Calculated properties

formula	space group	case	theory	remark	result	observed
Ag2HgGeSOTe2	P1, no. 1	+1% biaxial strain parallel to (001)	DFT-r2SCAN	doubtful: it relaxed to a cell whose proportions differ from the given one's by over 8%	strain energy per atom 0.449 meV/atom; mean in-plane stress (negative in compression) 0.346 GPa	-
Pt10GaPb	Pmmm	-	HISS	-	V/N 15.5 Å³/atom	-
Sc2FeIr	P4/mmm	-	DFT-r2SCAN	-	net spin moment 0.40 μ_B/atom	-
L21 VFe2Al	-	+1% biaxial strain parallel to (001)	DFT (LDA)	-	mean density of states in a window of roughly ±0.2 eV centred on E_F 0.122 states/eV per atom; strain energy per atom 3.516 meV/atom; mean in-plane stress (negative in compression) 5.101 GPa	-
AgMg5	I4/mcm	-	PET-MAD-S 1.6 (machine-learned potential)	-	lowest ω_opt(Γ) (< 0 if imaginary) 75.12 cm⁻¹	-
vacancy-ordered double perovskite Rb2SnCl6	Fm-3m, no. 225	-	PET-OMat-S (machine-learned potential)	-	v_L (polycrystal) 2.391 km s⁻¹; transverse elastic wave velocity in the polycrystal 1.334 km s⁻¹; Debye temperature from elastic constants 139.7 K	-
SrNb2O5	Cmmm, no. 65	-	DFT-PBEsol	-	computed electronic band gap 0.00 eV	-
Tl2MnSnTe4	I-42m, no. 121	+2% biaxial strain parallel to (001)	MACE-MPA-0 (machine-learned potential)	-	V/N 35.4 Å³/atom	unstrained Tl2MnSnTe4 (I-42m): volume = 31.72 Å³/atom (175 K, diffraction)
TlAlW2O8	P-3m1, no. 164	-	DFT-PBEsol	doubtful	electron effective mass 3.05 m_0	-
Cd5HgS3Se3	P3m1, no. 156	-	rev-vdW-DF2	doubtful: the gap is so narrow that the bands may be inverted	directionally averaged hole effective mass (harmonic mean) 0.104 m_0	-
TaRuPd4	F-43m	-	DFT-PBEsol	-	B_0 230 GPa	-
MgRh2Zn3Si2	P3m1	-	DFT-PBEsol	-	formation enthalpy -0.49 eV per atom	-